Computed values

At the r2SCAN meta-GGA level, a neutral yttrium vacancy defect (site 3 of 4) in Y6ScAlN8 (No. 10) (calculated in a cell of 32 atoms) shows an average outward displacement of the defect's nearest neighbors of 0.172 Å and a largest displacement of a host atom of 0.505 Å.
According to r2SCAN meta-GGA, a sulfur atom occupying a nitrogen lattice site (next to 3 Ti and 3 Zr) in ZrTi2VN4 (No. 166) (1/16 substitution) has an energy of substitution of 2.3 eV.
According to HISS, an indium atom occupying an iridium lattice site (site 3 of 4) in 9M-barium iridate (1/6 substitution) has a total spin moment m_s of the cell of 4 Bohr magnetons and a highest spin moment of any atom of 0.971 Bohr magnetons.
At the DFT (PBEsol) level, a (100) film of VRh8 (parent-cubic {110} orientation, thickness of about 8 Å, with replacement of the outermost rhodium by nickel) shows an average DOS within approximately ±0.2 eV of the Fermi level of 1.533 states/eV per atom, a spin polarization near the Fermi level of -4.88 % and a highest spin moment of any atom of 0.379 Bohr magnetons.
According to SCAN, a neutral palladium vacancy defect (site 2 of 3) in Pd5AuAl6 (No. 10) (calculated in a cell of 24 atoms) has an average DOS within approximately ±0.4 eV of the Fermi level of 0.271 states/eV per atom.
At the DFT (PBEsol) level, VPd2Au2(110) (No. 139) (3.9 Å slab) shows a surface energy per unit area of 1.8 J/m².
According to r2SCAN meta-GGA, a (010) film of Ta2NbP (about 14 Å thick (on the ordered crystal's own axes), with Mo for the outermost Nb) has an electron work function of 4.7 eV.
At the r2SCAN+rVV10 level, a neutral Ge interstitial in CaMgGe (P4/nmm) (48-atom cell) shows a theoretical energy gap between occupied and unoccupied states of 0.000 eV.
According to r2SCAN-L, Ta2NbVN4 (No. 25) has an average DOS within approximately ±0.4 eV of the Fermi level of 0.113 states/eV per atom.
According to GAM, SrIrNiZn(11-20) (No. 160) (6.3 Å slab) (remark: doubtful: it includes the strain energy of another functional's geometry) has a surface energy per unit area of 1.0 J/m².
According to EAM (force field), Ti2Al(100) (No. 62) (10.2 Å slab) has a surface energy per unit area of 1.3 J/m².
According to DFT (PBEsol), TaNb3C2 (No. 26) has a heat of formation of -0.6 eV atom⁻¹.
At the r2SCAN meta-GGA level, BaAg3Sb2(110) (No. 12) (13.2 Å slab) shows a ⟨d_NN⟩ of 2.896 Å, a film thickness (nucleus to nucleus) of 12.11 Å and a minimum distance between any two atoms of 2.658 Å.
At the r2SCAN meta-GGA level, a lithium atom occupying a copper lattice site (site 2 of 3) in AuCu2Sn (No. 38) (dopant: Li, 12.5%) shows an average DOS within approximately ±0.4 eV of the Fermi level of 0.275 states/eV per atom.
According to vdW-DF-cx, Hf3Ir (No. 223) has a theoretical VBM–CBM gap of 0.0 eV.
At the r2SCAN meta-GGA level, the (0001) surface of YF3 (P-3c1) (3.5 Å film) shows a theoretical direct band gap of 7.302 eV.
According to HSE06 hybrid DFT, SrMgCl4 (Cmmm) has a cell length a of 8.965 Å, a cell parameter along the b axis of 9.081 Å, a lattice parameter c of 4.055 Å, a volumetric mass density of 2.553 g/cc, a ⟨d_NN⟩ of 2.581 Å and a Mg–neighbour distance averaged over the 6 closest atoms of 2.559 Å.
At the DFT (PBEsol) level, neutral interstitial tellurium in Ag5BiTe6 (No. 12) (calculated in a cell of 36 atoms) shows an average DOS within approximately ±0.4 eV of the Fermi level of 0.457 states/eV per atom.
According to DFT (PBEsol), Fe3Pt2Ni(100) (No. 12) (19.2 Å slab) has an electron work function of 5.2 eV.
At the DFT (PBEsol) level, Fe7Pt6 (No. 166) shows an incompressibility of 206 GPa.
According to HSE06 hybrid DFT, Sr2NiPt5Ga8 (Cm) (middle pair) (remark: doubtful: it includes the strain energy of another functional's geometry) has a pairwise interaction energy ΔE_int (positive = repulsive) of -0.235 eV.
At the r2SCAN meta-GGA level, beta-strontium cyanamide shows an atomic volume of 17 Å³ per atom. In the lab, it shows a volume of 17.12 Å³/atom (293 K, diffraction).
At the optB86b-vdW level, a neutral interstitial oxygen atom in Ba2MgF6 (No. 164) (27 atoms per supercell, pure elements as reference) (remark: doubtful: it includes the strain energy of another functional's geometry) shows a formation energy of 3.1 eV.
At the PBEsol+DMFT level, Zr3Ti2Ag (No. 123) shows a largest lasting magnetic moment of any d shell in the paramagnetic regime of 0.154 Bohr magnetons, a highest instantaneous on-site magnetic moment of the d electrons of 1.645 Bohr magnetons and a quasiparticle mass enhancement of 1.081.